DFT results

GaAs (gallium arsenide) was studied in rVV10, where its c33 equals 93.3 GPa, its c44 equals 48.3 GPa and its c66 equals 48.3 GPa. As measured, it has a C44 of 59.4 GPa (zincblende, single crystal, pure).
Within LDA, B1 rubidium iodide is found to have a c33 of 37.7 GPa, a c44 of 2.7 GPa and a c66 of 2.7 GPa. As measured, RbI (Fm-3m) has a C44 of 2.81 GPa (rock salt, single crystal).
Within HSE06+D3, rock-salt RbCl (space group Fm-3m) is found to have a c33 of 46.6 GPa, a c44 of 4.4 GPa and a c66 of 4.4 GPa. As measured, it has a C44 of 4.7 GPa (295 K).
1T-TiSe2 (space group P-3m1) was studied in r2SCAN0, where its c33 equals 17.5 GPa, its c44 equals 6.7 GPa and its c66 equals 51.6 GPa. When it is measured, the C33 is 39 GPa, the C44 is 14.3 GPa and the C66 is 39 GPa (trigonal, single crystal, inelastic neutron scattering).
CeRhAs (space group Pnma) was studied in r2SCAN+D4, where its c33 equals 216 GPa, its c44 equals 30.5 GPa and its c66 equals 40.4 GPa.
Within HSE06, alpha-Al2O3 (space group R-3c) is found to have a c33 of 503 GPa, a c44 of 149 GPa and a c66 of 167 GPa. Experimentally, it has a C33 of 500.9 GPa (sapphire, single crystal), a C44 of 147 GPa (corundum, single crystal, adiabatic) and a C66 of 167 GPa (trigonal, single crystal).
Within PBE0, zhangpeishanite (barium fluorochloride) is found to have a c33 of 61.4 GPa, a c44 of 19.7 GPa and a c66 of 21.9 GPa. In the lab, it shows a C33 of 65.6 GPa (sound velocities), a C44 of 20.4 GPa (sound velocities) and a C66 of 23.8 GPa (sound velocities).
Within r2SCAN, Be2SiO4 (space group R-3) is found to have a c33 of 397 GPa, a c44 of 91.0 GPa and a c66 of 95.9 GPa. Experiment gives Be2SiO4 (R-3) a C33 of 391 GPa and a C44 of 91.4 GPa.